r2SCAN meta-GGA predicts that Ru2NiGeSi2 in P4/mmm has an a of 2.958 Å, a c of 8.464 Å, a density ρ of 8.737 g cm⁻³ and an average nearest-neighbour interatomic distance of 2.498 Å.
r2SCAN meta-GGA predicts that MnP-type MoAs in Pnma has an a of 6.042 Å, a lattice parameter b of 3.383 Å, a c of 6.375 Å, a density ρ of 8.709 g cm⁻³ and an average nearest-neighbour interatomic distance of 2.540 Å.
r2SCAN meta-GGA predicts that Y3Ge7 in Cmmm ((001)-plane biaxial strain: +1.2%) has an a of 4.053 Å, a lattice parameter b of 25.30 Å, a c of 4.083 Å, a density ρ of 6.147 g cm⁻³, an average nearest-neighbour interatomic distance of 2.846 Å and a d_min(Ge–first shell) of 2.576 Å.
r2SCAN meta-GGA predicts that Au4Ag2Cd3 in C2/m (-2.4% biaxial strain in the (010) plane) has an a of 9.353 Å, a lattice parameter b of 3.154 Å, a c of 11.62 Å, a density ρ of 13.32 g cm⁻³, an average nearest-neighbour interatomic distance of 2.800 Å and a d_min(Cd–first shell) of 2.733 Å.
r2SCAN meta-GGA predicts that Mg2Ge3ZnS6 in P2/m (at 3 GPa) has an a of 6.373 Å, a lattice parameter b of 3.684 Å, a c of 9.023 Å, a density ρ of 4.109 g cm⁻³, an average nearest-neighbour interatomic distance of 2.591 Å and a d_min(S–first shell) of 2.581 Å.
r2SCAN meta-GGA predicts that In5GaAs3Sb3 in Pmm2 ((100)-plane biaxial strain: +1.5%) has an a of 4.383 Å, a lattice parameter b of 4.504 Å, a c of 19.09 Å, a density ρ of 5.438 g cm⁻³, an average nearest-neighbour interatomic distance of 2.700 Å and a d_min(As–first shell) of 2.568 Å.
r2SCAN meta-GGA gives W2C in P-31m (-1% biaxial strain in the (11-20) plane) an a of 5.208 Å, a c of 4.701 Å, a density ρ of 16.97 g cm⁻³, an average nearest-neighbour interatomic distance of 2.095 Å, a d_min(C–first shell) of 2.087 Å and a longest C bond length in the first coordination shell of 2.123 Å. Experiment gives unstrained W2C (β) a density of 17.2 g/cm³. Experiment gives unstrained W2C (ε-Fe2N type, P-31m) a = 5.184, c = 4.721 Å (powder, quenched from 2370-2670 K, neutron diffraction).
r2SCAN+D3(BJ) predicts that C7H13Cl2N in P212121 (at 2 GPa) has an a of 7.656 Å, a lattice parameter b of 9.127 Å, a c of 10.80 Å, a density ρ of 1.602 g cm⁻³, an average nearest-neighbour interatomic distance of 1.152 Å and a d_min(N–first shell) of 1.059 Å. Experiment gives C7H13Cl2N (P212121) a = 8.312, b = 9.493, c = 11.608 Å (293 K, diffraction, on the paper's own axes).
HSE06 hybrid DFT predicts that Ca2V3O8 in C2/m has an a of 11.15 Å, a lattice parameter b of 6.170 Å, a c of 4.859 Å, a density ρ of 3.849 g cm⁻³, an average nearest-neighbour interatomic distance of 1.909 Å and an interaxial angle β in the conventional cell of 111.3 deg.
DFT (PBEsol) predicts that MnNi10 in C2/m has an a of 12.55 Å, a lattice parameter b of 3.479 Å, a c of 5.501 Å, a density ρ of 9.197 g cm⁻³, an average nearest-neighbour interatomic distance of 2.440 Å and an interaxial angle β in the conventional cell of 105.2 deg.
r2SCAN meta-GGA gives NbMoF6 in P4/mmm an a of 5.829 Å, a c of 4.095 Å, a density ρ of 3.614 g cm⁻³ and an average nearest-neighbour interatomic distance of 2.048 Å.
r2SCAN meta-GGA gives Ga2BN3 in Imm2 (at 7.5 GPa) an a of 2.922 Å, a lattice parameter b of 8.810 Å, a c of 4.238 Å, a density ρ of 5.853 g cm⁻³, an average nearest-neighbour interatomic distance of 1.690 Å and a d_min(N–first shell) of 1.542 Å.
HSE06 hybrid DFT gives InScN2 in P-3m1 (P-3m1 ordering, 50% unlike pairs) an a of 3.731 Å, a c of 9.297 Å, a density ρ of 5.564 g cm⁻³ and an average nearest-neighbour interatomic distance of 2.154 Å.
HSE06 hybrid DFT predicts that CsRb2ReO4 in I-4 has an a of 6.534 Å, a c of 8.504 Å, a density ρ of 5.069 g cm⁻³ and an average nearest-neighbour interatomic distance of 2.227 Å.
PBE+U predicts that BaNi2HfO6 in R-3c has an a of 5.233 Å and a c of 37.87 Å.
HSE06 hybrid DFT predicts that In2Ga2STe5 in Cm ((100)-plane biaxial strain: +1.5%) has an a of 14.08 Å, a lattice parameter b of 4.264 Å, a c of 12.44 Å, a density ρ of 5.092 g cm⁻³, an average nearest-neighbour interatomic distance of 2.604 Å and a d_min(S–first shell) of 2.519 Å.
r2SCAN meta-GGA predicts that Nb6AlSn in Pm-3 has an a of 5.241 Å, a density ρ of 8.111 g cm⁻³ and an average nearest-neighbour interatomic distance of 2.629 Å.
DFT (PBEsol) gives L12 SnNi3 an a of 3.678 Å, a density ρ of 9.842 g cm⁻³ and an average nearest-neighbour interatomic distance of 2.600 Å. Experiment gives it a = 3.734 Å (single crystal, single-crystal X-ray diffraction).
r2SCAN meta-GGA predicts that TaNb2Cr2N5 in Imm2 (at 10 GPa) has an a of 3.012 Å, a lattice parameter b of 4.237 Å, a c of 15.29 Å, a density ρ of 9.203 g cm⁻³, an average nearest-neighbour interatomic distance of 2.103 Å and a d_min(Cr–first shell) of 2.076 Å.
r2SCAN+rVV10 gives GeSb6S10 in R-3m ((0001)-plane biaxial strain: -3%) an a of 3.761 Å, a c of 95.61 Å, a density ρ of 4.781 g cm⁻³, an average nearest-neighbour interatomic distance of 2.664 Å, a d_min(Ge–first shell) of 2.668 Å and a longest Ge bond length in the first coordination shell of 2.668 Å.
DFT (PBEsol) gives Ga2B3N3P2 in I-4m2 an a of 2.889 Å, a c of 23.97 Å, a density ρ of 4.578 g cm⁻³, an average nearest-neighbour interatomic distance of 1.779 Å, a d_min(B–first shell) of 1.659 Å and a longest B bond length in the first coordination shell of 1.870 Å.
DFT (PBEsol) predicts that Co4Ga in I4/m ((001)-plane biaxial strain: -3.6%) has an a of 5.347 Å, a c of 3.677 Å, a density ρ of 9.652 g cm⁻³, an average nearest-neighbour interatomic distance of 2.353 Å, a d_min(Ga–first shell) of 2.419 Å and a longest Ga bond length in the first coordination shell of 2.498 Å.
r2SCAN+D3(BJ) gives C31H16Br2N9 in P-1 an a of 7.931 Å, a lattice parameter b of 12.90 Å, a c of 14.27 Å, a density ρ of 1.622 g cm⁻³, an average nearest-neighbour interatomic distance of 1.191 Å and a d_min(H–first shell) of 1.077 Å. Measurements on it find a = 8.036, b = 13.04, c = 14.207 Å (single crystal, 293 K, single-crystal X-ray diffraction, on the paper's own axes).
HSE06 hybrid DFT gives NaLiZnS2 in P3m1 ((0001)-plane biaxial strain: +0.75%) an a of 3.987 Å, a c of 6.770 Å, a density ρ of 2.841 g cm⁻³, an average nearest-neighbour interatomic distance of 2.455 Å, a d_min(S–first shell) of 2.316 Å and a longest S bond length in the first coordination shell of 2.564 Å. In the lab, unstrained NaLiZnS2 (P-3m1) shows a density of 2.885 g/cm³ (calculated from X-ray cell).